formula; space group; case; expt.; functional; remark; result
K2HfRuO6; Fm-3m; -; -; DFT-PBEsol; doubtful; V/N 12 Å³/atom
Ag2La2ON3; Pm; -; -; DFT-r2SCAN; -; enthalpy of formation -0.6 eV atom⁻¹
NiCu2; P-3m1; +1.5% uniaxial strain along [11-20]; -; CHGNet 0.3.0 (machine-learned potential); without LO-TO splitting; top zone-centre optical mode 206 cm-1
AlZn; Cm; fixed AlCu cell; -; r2SCAN+SOC; -; near-Fermi-level density of states (DOS, window half-width ≈ 0.2 eV) 0.316 states/eV per atom
BeAlSiPN2; Cc; -; -; DFT-PBEsol; -; V/N 11 Å³/atom
ZrPt2S6; C2/m; -; -; HSE06+D3(BJ); doubtful; electron band mass 0.48 mₑ
SrGe4O9; C2; -; -; DFT-HSE06; -; "theoretical minimum direct band gap 5.037 eV; Hill-averaged shear modulus GH 57.15 GPa; Young's modulus (Voigt–Reuss–Hill average) 148.8 GPa; Poisson's ratio (Voigt–Reuss–Hill average) 0.302; speed of sound (longitudinal, polycrystalline) 6.390 km/s; vt (polycrystal) 3.405 km/s"
InBiO2; P63/mmc; (11-20) plane strained biaxially by -1.2%; -; DFT-HSE06; -; lowest q = 0 optical phonon frequency ν_opt (minus sign if imaginary) 35.30 cm-1
ZrGaSe; P4/nmm; -; -; r2SCAN+rVV10; -; theoretical E_gap 0.0 eV
FeIr4Ge3; P4/mmm; -; -; DFT-PBEsol; -; "near-Fermi-level density of states (DOS, window half-width ≈ 0.2 eV) 0.919 states/eV per atom; spin polarization P close to the Fermi level -32.90 %; largest single-site spin moment (m_max) 2.880 μ_B"
NbCo5; P-62m; -; -; DFT-r2SCAN; -; "near-Fermi-level density of states (DOS, window half-width ≈ 0.2 eV) 0.978 states/eV per atom; spin polarization P close to the Fermi level -42.05 %; largest single-site spin moment (m_max) 1.514 μ_B"
Al3Ge; Fm-3m; -; -; vdW-DF-cx; -; V/N 18 Å³/atom
EuGe2-type BaSi2; -; at 4 GPa; BaSi2 (P-3m1) at ambient pressure: volume 25.20 Å³/atom (diffraction); DFT-PBEsol; -; V/N 23 Å³/atom
Fe6SiGe2; P-62m; -; -; DFT-HSE06; -; magnetic moment per atom 1.8 μ_B/atom
Y4Au3Li; P4/mmm; under biaxial strain of +2.4% in the (001) plane, other dimensions fixed; -; DFT (LDA); -; "near-Fermi-level density of states (DOS, window half-width ≈ 0.2 eV) 0.725 states/eV per atom; energy relative to the unstrained structure 13.01 meV atom⁻¹; ⟨σ∥⟩ (tension positive) 3.841 GPa"
Cs4Pt2S2TeSe; Cm; at 2 GPa; -; DFT-PBEsol; -; V/N 29 Å³/atom